First-principles data

When CaCo₂Ga (space group R3̄m, #166) is calculated with r²SCAN+SOC, the anisotropy constant K is 0.030 MJ/m³ and the magnetocrystalline anisotropy energy is 0.0070 meV per magnetic atom.

When MnAl₂ (space group Cmmm, #65) is calculated with r²SCAN+SOC, the orbital moment per Mn atom (M ∥ c) is 0.021 μB and the mL(Mn) with spins along the a direction is 0.021 μB.

We ran r2SCAN on TiTa (space group P21/m) and found that its elastic constant C15 is -0.5 GPa and its elastic constant C35 is 7.4 GPa.

We ran r²SCAN with HSE06 band edges on interstitial O in orthorhombic CaTiO3 (space group Pnma) (in the growth that favours it most) (remark: By its imaginary polar vibration the perfect crystal would distort at 0 K, and these numbers are for the undistorted form) and found that its formation energy (charge +2, Fermi level at VBM) is 0.79 eV.

We ran r²SCAN+SOC on Co₂Ni₈Pd (space group C2/m, #12) and found that its Co orbital moment for magnetization along [0.71 0 1] is 0.087 μB, its Pd orbital moment for magnetization along [0.71 0 1] is 0.023 μB, its orbital magnetic moment of cobalt with spins along the b axis is 0.080 μB and its orbital magnetic moment of palladium with spins along the b axis is 0.023 μB.

When cubic PbSe(110) on cubic Cu₃NbS₄(110) is calculated with r²SCAN+rVV10 with HSE06 band edges (remark: this method missed its lab check), the CBM of PbSe relative to Cu₃NbS₄ is -1.51 eV.

When P43212 SiO2(001) on Fdd2 Ag2O3(010) is calculated with r²SCAN+rVV10, the work of separation per unit area is 1.89 J m-2 and the interface dipole is 1.11 eV.

We ran r2SCAN on monoclinic Sm₂O₃ and found that its E_form is -3.71 eV atom⁻¹. As measured, Sm2O3 (C2/m) has a formation enthalpy of -1820 kJ/mol (powder, 298 K, solution calorimetry).

When a film of cubic Si(111) on rhombohedral CrGeTe₃(0001) is calculated with r²SCAN+rVV10, the work of separation per unit area is 0.80 J m-2 and the interface dipole is -0.51 eV.

We ran r²SCAN+SOC on Fe₂MnAl (space group P4/mmm, #123) and found that its orbital moment per Fe atom (M ∥ c) is 0.048 μB, its orbital moment per Mn atom (M ∥ c) is 0.004 μB, its mL(Fe) with spins along the a direction is 0.055 μB and its mL(Mn) with spins along the a direction is 0.010 μB.

When Ti₆Mn₅Pt (space group Immm, #71) is calculated with r2SCAN, the energy above the hull (EAH) is 11 meV/atom.

We ran HSE06 on chalcopyrite MgGeP₂(001) on tetragonal AlInAs₂(001) [zincblende (100)] (remark: not checked against measurements) and found that its CBM of MgGeP₂ relative to AlInAs₂ is 0.14 eV.

When SrCaAl₄O₈ (space group Imm2, #44) is calculated with r2SCAN (remark: signs depend on the cell's orientation), the ionic contribution to the electro-optic coefficient r51 is -0.78 pm/V, the ionic contribution to the electro-optic coefficient r42 is -0.47 pm/V, the ionic contribution to the electro-optic coefficient r13 is -0.46 pm/V, the ionic contribution to the electro-optic coefficient r33 is -0.80 pm/V and the ionic contribution to the electro-optic coefficient r23 is -0.34 pm/V.

When AgPtAsS₂ (space group Cmc2₁, #36) is calculated with HSE06+SOC, the Seebeck tensor component Scc at room temperature without doping is -784 μV/K.

We ran r²SCAN+SOC on p-type conduction in ordered SnTe₀.₂S₀.₈ (space group C2/m, #12) (remark: The undoped crystal's own electrons and holes change the coefficient by 10 μV/K or more up to 10¹⁹ per cm³ at 300 K, up to 10¹⁹ at 600 K and up to 10²⁰ at 900 K, and the second set's often at heavier doping and lower temperature too. Those values hang on the gap, and on giving electrons and holes the same relaxation time. r2SCAN can close a real gap. HSE06 gives these bands no gap) and found that its absolute Seebeck coefficient S(T = 600 K) at doping level N = 1e+18 cm⁻³ is 3 μV/K.

When Y₂FeGa₈ (space group P4/mmm, #123) is calculated with r²SCAN+SOC, the orbital moment per Fe atom (M ∥ c) is 0.049 μB.